{"compound": "cubic PtZnGa", "space_group": "F-43m", "system": "wavelength: 532, thickness: 10", "method": "PBE, for the best-conducting or the mean polarisation", "first plasmon energy E_p (best-conducting or mean polarisation) [eV]": 14.04}
{"compound": "monoclinic TaO2(ClO2)", "space_group": "C2", "method": "r2SCAN+rVV10", "lowest optical phonon frequency [1/cm]": -113, "wavenumber of the highest vibrational mode at the Brillouin zone center with TO–LO splitting [1/cm]": 871}
{"compound": "tetragonal AlTi2N3", "space_group": "I4/mmm", "method": "DFT (PBEsol)", "electrical resistivity at 300 K [uOhm cm]": 17}
{"compound": "monoclinic Sb2Te2Se", "space_group": "Cm", "method": "rev-vdW-DF2", "formation energy per atom [eV/atom]": -0.1}
{"compound": "monoclinic Pb2(BO3)F", "space_group": "Cm", "method": "r2SCAN meta-GGA", "formation energy per atom [eV/atom]": -2.0}
{"compound": "tetragonal YNiSi", "space_group": "I4_1md", "method": "r2SCAN meta-GGA", "width of the photon-energy range with indefinite permittivity [eV]": 0.00, "CIELAB chroma": 19, "CIE L*": 81, "CIE a*": -4, "b* component in CIE L*a*b* color space": 19, "lowest plasma energy ħω_p over all polarisations [eV]": 4.02}
{"compound": "ScNiPH", "space_group": "P3m1", "method": "r2SCAN meta-GGA", "mass per unit volume [g/cc]": 4.98, "energy above the convex hull of competing phases [meV per atom]": -38, "cohesive energy E_c [eV/atom]": 4.60, "DOS(E_F) [per eV per atom]": 0.21}
{"compound": "trigonal CaMg5Sb4", "space_group": "P-3m1", "method": "HSE06 hybrid DFT", "computed minimum direct energy gap [eV]": 1.91}
{"compound": "Sr2PbO4", "space_group": "I4/mmm", "method": "r2SCAN meta-GGA", "electron band mass [mₑ]": 0.43}
{"compound": "trigonal Ge2TeI2", "space_group": "P-3m1", "method": "r2SCAN+D4", "atomic volume [Å3/atom]": 32}
{"compound": "orthorhombic Li2Mg2S3", "space_group": "Imm2", "method": "r2SCAN meta-GGA", "formation energy per atom [eV/atom]": -1.6}
{"compound": "orthorhombic Ba2Pt3", "space_group": "Cmce", "method": "r2SCAN+rVV10", "net spin moment [Bohr magnetons per atom]": 0.0}
{"compound": "Sr4Ga3Al3O13", "space_group": "P-43n", "method": "r2SCAN meta-GGA", "electronic contribution to the dielectric constant": 2.70, "lowest Γ-point optical vibrational wavenumber [1/cm]": -24, "wavenumber of the highest vibrational mode at the Brillouin zone center with TO–LO splitting [1/cm]": 879}
{"compound": "orthorhombic TmScO3", "space_group": "Pnma", "method": "r2SCAN meta-GGA", "shear modulus G [GPa]": 90, "elastic modulus [GPa]": 231}
{"compound": "orthorhombic YZn3", "space_group": "Pnma", "method": "r2SCAN+rVV10", "formation energy per atom [eV/atom]": -0.4, "measured": "formation enthalpy -160 kJ/mol (give or take 0.02, extrapolated from higher temperatures, at 298 K, from the vapour pressure of zinc)"}
{"compound": "NaPtSi", "space_group": "Pnma", "method": "r2SCAN+rVV10", "width of the photon-energy range with indefinite permittivity [eV]": 0.00, "CIELAB chroma": 5, "CIE L*": 81, "CIE a*": -3, "b* component in CIE L*a*b* color space": 4, "lowest plasma energy ħω_p over all polarisations [eV]": 3.91}
{"compound": "cubic CaPtH6", "space_group": "F-43m", "method": "r2SCAN+rVV10", "net spin moment [Bohr magnetons per atom]": 0.0}
{"compound": "hexagonal dipotassium ditelluride", "space_group": "P6_3/mmc", "method": "DFT (PBE)", "formation energy per atom [eV/atom]": -0.8}
{"compound": "orthorhombic BiGaO4", "space_group": "Cmmm", "method": "HSE06 hybrid DFT", "computed minimum direct energy gap [eV]": 0.84}
{"compound": "Zr3CdAl", "space_group": "Cmcm", "method": "r2SCAN meta-GGA", "formation energy per atom [eV/atom]": 0.1}
{"compound": "TlBr", "space_group": "Cmcm", "method": "r2SCAN, of the electrons alone", "refractive index anisotropy (Δn)": 0.144, "optical refractive index": 2.318, "measured": "TlBr (Pm-3m): refractive index 2.37"}
{"compound": "Na2Hg3PbBi4", "space_group": "P4/mmm", "method": "r2SCAN+rVV10", "spin polarization P of the electric current (P < 0 for minority spin) [%]": 0.0}
{"compound": "Ba2Mo3As3", "space_group": "P-6m2", "method": "DFT (PBEsol)", "spin polarization P of the electric current (P < 0 for minority spin) [%]": 0.0, "ratio of the largest to the intermediate principal plasma frequency": 2.6}
{"compound": "tetragonal LaPS4", "space_group": "P4_2/mnm", "method": "r2SCAN+rVV10", "atomic volume [Å3/atom]": 26}
{"compound": "trigonal CdI", "space_group": "P-3m1", "method": "optB86b-vdW", "computed band gap [eV]": 1.6}
{"compound": "portlandite calcium hydroxide", "method": "HSE06+D3", "atomic volume [Å3/atom]": 10, "measured": "volume 11.04 Å³/atom (diffraction)"}
{"compound": "orthorhombic Nb5B8Cl2", "space_group": "Immm", "method": "r2SCAN+rVV10", "net spin moment [Bohr magnetons per atom]": 0.0}
{"compound": "CsY(SO3)2", "space_group": "Pa-3", "method": "r2SCAN meta-GGA", "electronic contribution to the dielectric constant": 3.03, "lowest Γ-point optical vibrational wavenumber [1/cm]": 41, "wavenumber of the highest vibrational mode at the Brillouin zone center with TO–LO splitting [1/cm]": 1036}
{"compound": "cubic Be5Zn", "space_group": "F-43m", "method": "r2SCAN meta-GGA", "atomic volume [Å3/atom]": 9}
{"compound": "hexagonal YbPdTl", "space_group": "P-62m", "method": "PBEsol, Reuss's bound at 300 K", "PBEsol Reuss bulk modulus K_R at 300 K [GPa]": 71}
{"compound": "cubic RhBe5", "space_group": "F-43m", "method": "r2SCAN meta-GGA", "atomic volume [Å3/atom]": 9}
{"compound": "ZrFeP", "space_group": "Pnma", "method": "r2SCAN meta-GGA", "net spin moment [Bohr magnetons per atom]": 0.0}